Calculated properties

GGA-PBEsol predicts that BaSrIrO$_{4}$ (Cmcm, no. 63) (remark: doubtful: the cells may be in different spin or electronic states, so their differences needn't come from the stated change) has a density of states within about 0.4 eV of the Fermi level of 0.450 states/eV per atom.
GGA-PBEsol gives TlHgBr3 (Pm-3m) a density of states within about 0.2 eV of the Fermi level of 0.161 states/eV per atom.
MACE-MPA-0 (machine-learned potential) gives Mn$_{2}$C (Pnnm, no. 58) (-0.8% uniaxial strain along [010]) a volume of 9 Å³ per atom.
r²SCAN+rVV10 gives Co$_{2}$PtAl$_{3}$ (Cmmm, no. 65) a density of states within about 0.2 eV of the Fermi level of 0.356 states/eV per atom.
r²SCAN predicts that SrPd$_{2}$Sn$_{2}$ (P4/nmm, no. 129) has a formation energy of -0.8 eV per atom.
r²SCAN+D3(BJ) predicts that orpiment (As$_{2}$S$_{3}$) (-1.2% uniaxial strain along [001]) has a hole mass (harmonic mean over directions) of 1.159 m_e, an energy relative to the unstrained cell of 0.946 meV/atom and a uniaxial stress, positive in tension of -1.063 GPa.
BEEF-vdW gives VAu2 (Immm) (remark: not the ground state; doubtful: it relaxed to a cell whose proportions differ from the given one's by over 8%) a magnetic moment of 0.7 μB per atom.
WC predicts that Cs3MoO3H3 (R3) (-1% uniaxial strain along [1-100]) has an electron effective mass of 1.06 electron masses.
rev-vdW-DF2 gives H2CdF4 (C2/m) (on the lattice of H2HgF4) a theoretical smallest direct gap of 4.088 eV.
HSE gives Cu3N (Pm-3m) (+3.6% shear strain between [001] and [110]) a theoretical smallest direct gap of 1.540 eV, an energy relative to the unstrained cell of 1.276 meV/atom and a shear stress of 0.818 GPa. As measured, Cu3N (cubic anti-ReO3, Pm-3m) has a smallest direct gap of 1.68 eV (film, 300 K, FTIR transmission and reflection).
r²SCAN gives orthorhombic Ta$_{3}$N$_{5}$ (+1% biaxial strain in the (100) plane) a lattice constant a of 3.844 Å, a lattice constant b of 10.38 Å, a lattice constant c of 10.41 Å, a density of 9.799 g/cm³, a mean distance to the nearest neighbour of 2.001 Å and a shortest distance from N to its first shell of neighbours of 1.961 Å. In experiments on Ta3N5 (Cmcm), a = 3.893, b = 10.264, c = 10.264 Å (diffraction, on the paper's own axes). In experiments on unstrained Ta3N5 (Cmcm), the density is 9.85 g/cm³.
GGA-PBEsol predicts that In$_{6}$WO$_{12}$ (R-3, no. 148) (-1.5% biaxial strain in the (11-20) plane) has a theoretical band gap of 2.1 eV.
rev-vdW-DF2 gives orthorhombic GeS (Pnma) (+3.6% shear strain between [010] and [001]) a hole mass (harmonic mean over directions) of 0.416 m_e, a median energy of the optical transitions of 3.648 eV, an energy relative to the unstrained cell of 3.729 meV/atom and a shear stress of 1.584 GPa. Measurements on unstrained GeS (orthorhombic layered, Pnma) find a hole mass of 1.59 m_e (along b, 77 K, ARPES).
HSE gives Zr$_{3}$TiAs$_{4}$ (P3m1, no. 156) a theoretical band gap of 0.0 eV.
N12 predicts that MoAu3Ni (C2/c) (remark: doubtful: it includes the strain energy of another functional's geometry) has a formation energy of 0.2 eV per atom.
PET-OMAD-S+D3(BJ) (machine-learned potential) gives CdZnS2 (P3m1) (+1% biaxial strain in the (0001) plane) an energy relative to the unstrained cell of 1.535 meV/atom and a mean in-plane stress, positive in tension of 1.131 GPa.